DFT results

With r²SCAN+SOC, we obtain for a neutral Au-on-Mg antisite (site 1 of 2) in Mg2Au (space group Pnma) (24-atom cell) a density of states within about 0.4 eV of the Fermi level of 0.301 states/eV per atom.
With r²SCAN, we obtain for KAg3ZrS4 (space group P-43m) an energy of formation of -0.9 eV/atom.
With SOGGA, we obtain for RbMgAgTe2 (space group I-4m2) a bulk modulus of 24 GPa.
With r²SCAN+D3(BJ)-ATM, we obtain for carbon on the nitrogen site (4-fold site) in Ca2VN3 (space group Cmc2_1) (site fraction 1/18) a net spin moment of the cell of 1 μB and a largest spin moment on one atom of 0.384 μB.
With r²SCAN, we obtain for TiRuCoAl (space group F-43m) a calculated band gap of 0.2 eV.
Calculations on TaW3N4 (space group Pmm2) with SCAN+rVV10 yield a density of states within about 0.4 eV of the Fermi level of 0.427 states/eV per atom.
Calculations on neutral krypton in an interstitial position in ordered Ba0.5Ca0.5 (space group R-3m) (supercell size: 32 atoms) with PBEsol yield a density of states within about 0.4 eV of the Fermi level of 1.436 states/eV per atom.
With PBEsol, we obtain for tellurium on the antimony site (site 4 of 4) in In5Al3As4Sb4 (space group R3m) (site fraction 1/12) (remark: doubtful: it relaxed to a cell whose proportions differ from the given one's by over 8%) a substitution energy of 0.2 eV.
With MACE-MPA-0 (machine-learned potential), we obtain for CaSb(10-10) surface (space group P6_3/mmc) (film 12.3 angstroms in thickness) (remark: doubtful: the cells may differ in a second way, such as a distortion that only some of them made, so their differences needn't come from the stated change) a surface energy of 0.6 J/m2.
Calculations on carbon on the nitrogen site (site 3 of 8) in HfZr2Ti5N8 (space group R3m) (4.17% C substitution) with PBEsol yield a density of states within about 0.4 eV of the Fermi level of 0.376 states/eV per atom.
Calculations on iridium on the cobalt site in Mn3CoSi4 (space group R3) (site fraction 1/4) with PET-OMat-S (machine-learned potential) yield a substitution energy of 0.0 eV.
Calculations on Al4NP3(11-20) surface (space group R3m) (film 7.4 angstroms in thickness) with optB88-vdW yield an ionization energy of 5.8 eV.
With LDA, we obtain for KNa2Ga3Te6 (space group C2/m) (remark: doubtful: it includes the strain energy of another functional's geometry) an energy of formation of -0.4 eV/atom.
With optPBE-vdW, we obtain for CuNi2GeO6 (space group R3) a density of states within about 0.4 eV of the Fermi level of 0.438 states/eV per atom, a spin polarisation near the Fermi level of -43.28 % and a largest spin moment on one atom of 1.382 μB.
Calculations on aluminum on the vanadium site in dreyerite (BVO) (site fraction 1/6) with LDA yield a substitution energy of 4.1 eV.
Calculations on SrAgP(11-20) surface (space group P6_3/mmc) (film 8.7 angstroms in thickness) with HSE06 yield an electron affinity of 2.9 eV.
With r²SCAN+rVV10, we obtain for LuTaO4 (space group C2/m) a volume of 15 Å³/atom. Measurements on LuTaO4 (P2/c) find a volume of 11.92 Å³/atom (diffraction).
Calculations on Y8GaSe4S3 (space group R-3m) with WC (remark: doubtful: it includes the strain energy of another functional's geometry) yield an energy of formation of -1.8 eV/atom.
With r²SCAN+SOC, we obtain for W substituting for Cu (site 2 of 2) in Cu3AsSe4 (space group I-42m) (1 in 12) (remark: doubtful: it includes the strain energy of another functional's geometry) a substitution energy of 1.1 eV.
With HSE06, we obtain for Pd4Ag(001) surface (space group Immm) (film 13.8 angstroms in thickness) (remark: doubtful: it includes the strain energy of another functional's geometry) a surface energy of 1.6 J/m2.
With TASK, we obtain for the (001) surface of Pt4Ag (space group C2/m) (17.9 Å film) a density of states within about 0.2 eV of the Fermi level of 1.294 states/eV per atom.
Calculations on potassium chromium disulfide(10-10) surface (space group P-3m1) (film 9.3 angstroms in thickness) with HSE06 yield a net moment of 0.8 μB/atom.
With PBEsol, we obtain for a neutral cobalt vacancy in Zr2Co2Au (space group P4/mbm) (supercell size: 30 atoms) a density of states within about 0.4 eV of the Fermi level of 0.935 states/eV per atom.
Calculations on LaRhPF(100) surface (space group P4/nmm) (film 7.8 angstroms in thickness) with r²SCAN yield a surface energy of 1.1 J/m2.